Calculated properties

tetragonal ordered PdNi2Zn0.5Cd2.5 (I4/mmm, no. 139), under 6 GPa
functional: optB88-vdW
atomic volume: 15 A^3/atom

monoclinic AgCdI3 (C2/m, no. 12)
functional: PBEsol+D3(BJ)
formation enthalpy: -0.8 eV/atom

cubic CrPt3 (Pm-3m, no. 221), same cell size and shape as CrAu3
functional: rVV10
calculated band gap: 0.0 eV

cubic SrPbAlNbO6 (F-43m, no. 216)
functional: r²SCAN
average κL at room temperature: 4.256 W/mK
mean κ_lat of the monoisotopic crystal at room temperature: 4.261 W/mK

wurtzite-kesterite Ag2ZnSnS4, under biaxial strain of -0.75% in the (001) plane
functional: PET-MAD-S 1.6 (machine-learned potential)
remark: without LO-TO splitting
highest phonon wavenumber at q = 0 (without LO–TO splitting): 338 cm⁻¹

L12 Fe3Al
functional: HSE
atomic volume: 13 A^3/atom

Ta3Pd (Cmmm)
functional: MS-B86bl
atomic volume: 17 A^3/atom

orthorhombic ordered Hf0.5Ti0.5Se2 (Pmn21, no. 31)
functional: HSE
directional harmonic mean hole mass ⟨1/mh*⟩⁻¹: 0.787 m_e

hexagonal Re3Ru5 (P-6m2, no. 187)
functional: PET-OMAD-S (machine-learned potential)
incompressibility: 328 GPa

tetragonal Au2PdIn (I-4m2, no. 119)
functional: GGA-PBEsol
calculated band gap: 0.0 eV

orthorhombic PtAu5 (Cmmm, no. 65), under biaxial strain of -3.6% in the (100) plane
functional: r²SCAN
longest Au–neighbour distance in the first coordination sphere: 2.962 Å
out-of-plane strain ε⊥ for the (100) orientation: 5.409 %

tetragonal Hf3ScTi4Sb4 (I4mm, no. 107)
functional: MACE-MPA-0 (machine-learned potential)
C44: 44.68 GPa
Hill-averaged Poisson ratio: 0.356
longitudinal wave speed cL in a polycrystal: 4.364 km/s
isotropic aggregate VS: 2.062 km/s
ΘD (elastic): 254.2 K

orthorhombic HfGeO4 (Cmmm, no. 65), under 10 GPa
functional: SevenNet-0 (machine-learned potential)
atomic volume: 11 A^3/atom
experimental value: HfGeO4 (I41/a) at ambient pressure: volume 10.34 Å³/atom (diffraction)

ZrPtPdZn (I-4m2)
functional: GGA-PBEsol
formation enthalpy: -0.8 eV/atom

monoclinic TeSe2 (C2, no. 5), under biaxial strain of -1.5% in the (010) plane
functional: PET-OMAD-S+D3(BJ) (machine-learned potential)
remark: doubtful: it relaxed to a cell whose proportions differ from the given one's by over 8%
atomic volume: 24 A^3/atom

tetragonal ScPt2Sn (I4/mmm, no. 139)
functional: GGA-PBEsol
DOS within ~0.2 eV of EF: 0.503 states/eV per atom
average band velocity magnitude at EF: 6.070 10⁵ m/s
C11: 212.2 GPa
C12: 109.0 GPa
C13: 162.0 GPa
C33: 173.3 GPa